## ordered Sr0.5Ba0.5RuO3 (P4/mmm)
SCAN results
total magnetic moment per atom: 0.00 μ_B/atom

## Ta2RuN3 (P-62m)
MACE-MPA-0 (machine-learned potential) results
remark: without LO-TO splitting
highest optical phonon frequency at Γ: 503 cm⁻¹

## sinoite (Si2N2O), uniaxially strained by -2.4% along [010]
PBE0@PBE results
calculated energy gap: 7.19 eV

## Sr2NiSn2O7 (P-421m)
PBE+U results
volume: 16.8 Å³/atom

## ordered Sc0.5Ga0.5N (P4/mmm), fixed ScAlN2 cell
PET-OMat-S (machine-learned potential) results
B0: 238 GPa

## rock-salt AlAs (Fm-3m)
PET-MAD-S 1.6 (machine-learned potential) results
volume: 18.3 Å³/atom
measured: AlAs (F-43m): volume = 22.67 Å³/atom (diffraction)

## ZrSi3O8 (P3), uniaxially strained by +1.6% along [0001]
PET-OMAD-S (machine-learned potential) results
E_strain: 1.916 meV atom⁻¹
uniaxial stress σ (positive in tension): 2.102 GPa

## BaAl2ZrO6 (I-42m)
SevenNet-l3i5 (machine-learned potential) results
volume: 11.0 Å³/atom